Computed values

Task: estimate the PBEsol result for B2 CrFe.
Answer: magnetic moment per atom 0.93 μ_B/atom
When Fe0.5Cr0.5 (alloy, Im-3m) is measured, the saturation moment per atom is 0.93 μB (saturation magnetisation at 0 K).

Q: What does PBEsol give for tetragonal LaYSi in I4/mmm, #139?
A: The electronic density of states near the Fermi level (within about 0.2 eV) is 1.292 states/eV per atom, the Hill shear modulus is 20.95 GPa, the modulus of elasticity (Hill average) is 56.25 GPa, the stiffness matrix element C11 is 92.51 GPa, the stiffness matrix element C12 is 38.99 GPa and the stiffness matrix element C13 is 35.96 GPa.

Task: estimate the MACE-MPA-0 (machine-learned potential) result for triclinic Ba<sub>3</sub>B<sub>6</sub>SnGeO<sub>16</sub> in P1, #1.
Answer: formation energy per atom -2.60 eV per atom

Q: What does PBE give for a thin film exposing the (100) face of PtPd (roughly 9 Å in thickness, a {111} face of the cubic parent, outermost palladium substituted with cobalt)?
A: The electronic density of states near the Fermi level (within about 0.2 eV) is 1.517 states/eV per atom, the spin polarization around the Fermi energy is -60.62 % and the largest local magnetic moment (spin contribution) is 2.153 μ_B.

Q: What does r2SCAN give for the rhombohedral In<sub>2</sub>Ga<sub>2</sub>AlP<sub>5</sub> (11-20) surface in R3m, #160 (d<sub>slab</sub> = 4.0 Å) (remark: doubtful: it includes the strain energy of another functional's geometry)?
A: The γ<sub>surf</sub> is 0.63 J m-2.

Q: What does LDA give for tetragonal YScPt<sub>2</sub>Bi<sub>2</sub> in P-4m2, #115?
A: The mixing enthalpy with respect to F-43m YPtBi and F-43m ScPtBi is 9.292 meV atom⁻¹.

Task: estimate the r2SCAN result for tetragonal PrYH<sub>6</sub> in P4/mmm, #123 (remark: doubtful).
Answer: electronic density of states near the Fermi level (within about 0.4 eV) 0.140 states/eV per atom and spin polarization around the Fermi energy 83.48 %

Q: What does LDA give for the orthorhombic FePt<sub>2</sub>Ni (110) surface in Pmmm, #47 (d<sub>slab</sub> = 8.6 Å)?
A: The electronic density of states near the Fermi level (within about 0.2 eV) is 1.222 states/eV per atom, the spin polarization around the Fermi energy is -30.97 % and the largest local magnetic moment (spin contribution) is 3.010 μ_B.

Q: What does PET-MAD-S 1.6 (machine-learned potential) give for the rhombohedral InGaNAs (11-20) surface in R3m, #160 (d<sub>slab</sub> = 3.7 Å)?
A: The γ<sub>surf</sub> is 0.00 J m-2.

Q: What does PBE give for cubic Sn<sub>4</sub>As<sub>3</sub>P in Pm-3m, #221?
A: The electronic density of states near the Fermi level (within about 0.4 eV) is 0.371 states/eV per atom, the Hill shear modulus is 34.60 GPa, the modulus of elasticity (Hill average) is 88.34 GPa, the maximum zone-centre phonon frequency ω<sub>max</sub> of the modelled cell is 157.0 1/cm, the mixing enthalpy with respect to Fm-3m SnP and Fm-3m SnAs is 10.10 meV atom⁻¹ and the ν<sub>H</sub> is 0.277.

Task: estimate the PET-MAD-S 1.6 (machine-learned potential) result for monoclinic Al<sub>5</sub>GaP<sub>2</sub>As<sub>3</sub>Sb in Cm, #8.
Answer: Hill shear modulus 39.39 GPa, modulus of elasticity (Hill average) 98.93 GPa, maximum zone-centre phonon frequency ω<sub>max</sub> of the modelled cell 411.1 1/cm, mixing enthalpy with respect to Cm Ga<sub>6</sub>P<sub>2</sub>As<sub>3</sub>Sb and Cm Al<sub>6</sub>P<sub>2</sub>As<sub>3</sub>Sb 8.433 meV atom⁻¹, ν<sub>H</sub> 0.256 and theoretical Vickers hardness (H<sub>v</sub>, empirical model) 5.948 GPa

Q: What does HSE06@PBE give for rhombohedral CaMgS<sub>2</sub> in R-3m, #166?
A: The calculated E<sub>g</sub> is 3.90 eV.

Task: estimate the PBE+D3(BJ) result for neutral antisite Sn on the Si sublattice in tetragonal Mg<sub>2</sub>SnSiN<sub>4</sub> in I-4, #82 (pure-element reservoirs, 40-atom supercell) (remark: doubtful: it includes the strain energy of another functional's geometry).
Answer: formation enthalpy 3.68 eV

Q: What does r2SCAN+rVV10 give for orthorhombic TaWO<sub>4</sub> in Cmmm, #65?
A: The electronic density of states near the Fermi level (within about 0.4 eV) is 0.398 states/eV per atom.

Q: What does revPBE give for the tetragonal Cd<sub>2</sub>SSe (110) surface in P4/mmm, #123 (d<sub>slab</sub> = 5.5 Å)?
A: The E<sub>vac</sub> − E<sub>VBM</sub> is 5.14 eV.

Q: What does PBEsol give for the (10-10) surface of WTeO6 in R-3 (7.3 Å film)?
A: The average distance from each atom to its closest neighbor is 1.812 angstrom, the distance between the top and bottom atomic planes of the slab is 8.504 angstrom and the closest atom–atom distance is 1.697 angstrom.

Q: What does PBEsol give for a thin film exposing the (100) face of Ni<sub>2</sub>Ag<sub>3</sub> (roughly 8 angstroms thick)?
A: The unit-cell parameter a is 2.748 angstrom, the lattice constant b is 6.763 angstrom, the average distance from each atom to its closest neighbor is 2.571 angstrom and the distance between the outermost atomic planes is 6.290 angstrom.

Task: estimate the PBE result for monoclinic lanthanum yttrium oxide in C2/m, #12 (remark: doubtful: it includes the strain energy of another functional's geometry).
Answer: formation energy per atom -3.39 eV per atom

Q: What does WC give for the monoclinic lead sesquioxide (010) surface in P2<sub>1</sub>/c, #14 (d<sub>slab</sub> = 11.5 Å) (remark: doubtful: it includes the strain energy of another functional's geometry)?
A: The γ<sub>surf</sub> is 0.66 J m-2.

Task: estimate the r2SCAN result for neutral interstitial H in defect chalcopyrite HgIn<sub>2</sub>Te<sub>4</sub> (pure-element reservoirs, 35-atom supercell) (remark: doubtful: it includes the strain energy of another functional's geometry).
Answer: formation enthalpy 1.72 eV

Task: estimate the PBE+D3(BJ) result for a neutral Sn vacancy (next to 6 Se) in trigonal SnSSe in P3m1, #156 (pure-element reservoirs, 24-atom supercell).
Answer: formation enthalpy 2.92 eV

Q: What does HSE03 give for the trigonal GaAlNP (11-20) surface in P3m1, #156 (d<sub>slab</sub> = 7.0 Å)?
A: The E<sub>vac</sub> − E<sub>VBM</sub> is 5.59 eV.

Q: What does r2SCAN+SOC give for Bi substituting for Ta in TaNbN2 in P-6m2 (1 in 9) (remark: doubtful: it includes the strain energy of another functional's geometry)?
A: The substitution energy E<sub>sub</sub> is 6.99 eV.

Q: What does PBE+D3(BJ) give for a neutral S vacancy (next to 3 Ta) in hexagonal TaWS<sub>4</sub> in P-6m2, #187 (periodic cell with 24 atoms)?
A: The average outward displacement of the defect's nearest neighbors is 0.141 angstrom and the maximum displacement of a host atom from its unrelaxed position is 0.299 angstrom.